DFT results

r2SCAN gives the (100) face of monoclinic MoAs2 (molybdenum diarsenide) [C2/m] (thickness t = 7.9 Å) a work function of 4.6 eV.

MACE-MPA-0 (machine-learned potential) predicts that the (100) face of orthorhombic Cu1 Li1 S2 [Pnnm] (thickness t = 8.8 Å) has a surface energy of 0.2 J/m2.

PW91 predicts that the (110) face of monoclinic ZrTiO4 (zirconium titanate) [C2/m] (thickness t = 7.3 Å) has an ionization potential of 7.2 eV.

PBE+D3 predicts that a neutral Te-on-Ga antisite defect in NaCl-type gallium telluride (calculated in a cell of 32 atoms) has a density of states within about 0.4 eV of the Fermi level of 0.370 states/eV per atom.

r2SCAN predicts that hexagonal VN (vanadium nitride) [P63/mmc] has a density of states within about 0.4 eV of the Fermi level of 0.502 states/eV per atom.

HSEsol predicts that chalcopyrite silver indium selenide [I-42d] has a theoretical widest gap near the Fermi level of 0.873 eV and a theoretical gap between filled and empty levels of 0.873 eV. As measured, it has a band gap of 1.2 eV (chalcopyrite, direct).

PBE predicts that the (010) face of orthorhombic C1 Hf1 N2 Ti2 [Imm2] (thickness t = 4.3 Å) has a work function of 2.5 eV.

PET-OMat-S (machine-learned potential) predicts that P at the Se position (6-fold site) in trigonal Bi2 Se1 [P-3m1] (1/12 substitution) has a substitution energy of 1.4 eV.

r2SCAN+D3(BJ) gives monoclinic Pt2 Te8 Ti1 Zr1 [P2/m] a formation energy of -0.7 eV/atom.

HSE03 predicts that rhombohedral Ge3 N8 Sn3 [R-3m] has a theoretical band gap of 1.6 eV.

PBEsol gives Cl at the S position (next to 3 Sc) in a sheet of Ge2 S5 Sc2 (1/20 substitution) a substitution energy of -0.1 eV.

LDA gives Sb substituting for Se (next to 3 Zr) in ZrMoSe2Te2 [P3m1] (25% Sb) a density of states within about 0.4 eV of the Fermi level of 0.473 states/eV per atom.

HSE06@PBE predicts that the (11-20) surface of InAl2N3 [P3m1] (9.8 Å film) has a theoretical band gap of 2.2 eV.

PBE+D3 predicts that Sb at the Si position (site 1 of 2) in rhombohedral Mg1 O6 Si2 Zn1 [R3] (1/8 substitution) has a net spin moment of the cell of 0.999 μB and a largest spin moment on one atom of 0.398 μB.

PBEsol gives WCo2 [Fd-3m] a magnetic moment of 0.1 μB/atom.

RPBE predicts that a neutral Pt-site vacancy in cubic Pt1 Ti2 V1 [Fm-3m] (32-atom cell, μ_i = μ_i(pure element)) (remark: doubtful: it includes the strain energy of another functional's geometry) has a formation energy of 3.8 eV.

PBE gives monoclinic Al1 Cr1 Mn1 Sb1 [P21] a density of states within about 0.2 eV of the Fermi level of 0.719 states/eV per atom, a spin polarisation near the Fermi level of 2.81 % and a largest spin moment on one atom of 2.075 μB.

PBE predicts that Zn substituting for Bi in a sheet of BiSbSeTe2 (1 in 4) has a lattice constant a of 4.267 Å, a lattice constant b of 7.364 Å, a height between the outermost atoms of 7.277 Å, a mean distance from the doped site to its 6 nearest neighbours of 3.069 Å and a change in area per atom of -1.328 %.

r2SCAN+rVV10 gives the (0001) surface of K3Sb [P63/mmc] (21.4 Å film) (remark: doubtful: it includes the strain energy of another functional's geometry) a surface energy of 0.3 J/m2.

vdW-DF-cx gives a (111) film of Au (about 12 Å thick) a work function of 5.3 eV.

PET-OMAD-S (machine-learned potential) gives the (100) face of tetragonal ZrSiS (zirconium silicon sulfide) [P4/nmm] (thickness t = 10.5 Å) a surface energy of 1.7 J/m2.

LDA gives a two-dimensional crystal of hexagonal InTe (indium monotelluride) [P-6m2] (thickness of 3 layers) a theoretical smallest direct gap of 0.666 eV. In experiments on InTe (P63/mmc), the band gap is 2.1 eV (film, 1 layer, scanning tunnelling spectroscopy).

PBEsol predicts that bcc tungsten has a density of states within about 0.4 eV of the Fermi level of 0.484 states/eV per atom, a Drude plasma energy (mean over directions) of 7.743 eV and a resistivity times mean free path, ρλ (mean over directions) of 8.020 10⁻¹⁶ Ω m². When it is measured, the plasma energy is 6.2 eV (295 K, Drude fit). When W (Im-3m) is measured, the product of resistivity and mean free path is 10.1 10⁻¹⁶ Ω m² (film, by Fuchs' model, Fuchs-Sondheimer fit of resistivity against thickness).

HSE06@PBE predicts that the (111) face of diamond cubic silicon (hydrogen-terminated film, 15.7 Å thick) has an electron affinity of 3.6 eV.